{"compound": "La3Pt4Ge4", "space_group": "Immm", "method": "r²SCAN", "volume [Å^3/atom]": 20.4}
{"compound": "parascandolaite (potassium trifluoromagnesate)", "method": "r2SCAN0", "volume [Å^3/atom]": 12.4, "observed": "volume = 12.70 Å³/atom (diffraction)"}
{"compound": "GaTaO4", "space_group": "C2/m", "method": "r2SCANh", "volume [Å^3/atom]": 12.3}
{"compound": "Co3VSe4", "space_group": "R3m", "method": "r²SCAN", "volume [Å^3/atom]": 20.9}
{"compound": "Pb2OF2", "space_group": "P42/nmc", "method": "r2SCAN+rVV10", "volume [Å^3/atom]": 18.6, "observed": "volume = 19.02 Å³/atom (diffraction)"}
{"compound": "Mn2FeO4", "space_group": "C2/c", "method": "r²SCAN", "volume [Å^3/atom]": 10.9}
{"compound": "CaY2Co2Ni7", "space_group": "R-3m", "method": "r²SCAN", "volume [Å^3/atom]": 14.3}
{"compound": "Dy4Ir7Sn6", "space_group": "I4mm", "method": "r²SCAN", "volume [Å^3/atom]": 20.4}
{"compound": "Y2BrCl2", "space_group": "C2/m", "method": "r2SCAN+rVV10", "volume [Å^3/atom]": 26.5}
{"compound": "ScTi2AlGe", "space_group": "I4/mmm", "method": "GGA-PBE", "volume [Å^3/atom]": 17.7}
{"compound": "Lu4Hf2O7N2", "space_group": "C2/m", "method": "r²SCAN", "volume [Å^3/atom]": 12.6}
{"compound": "strontium tetraborate", "space_group": "P1", "method": "GGA-PBE", "volume [Å^3/atom]": 11.1, "observed": "SrB4O7 (Pmn21): volume = 8.37 Å³/atom (diffraction)"}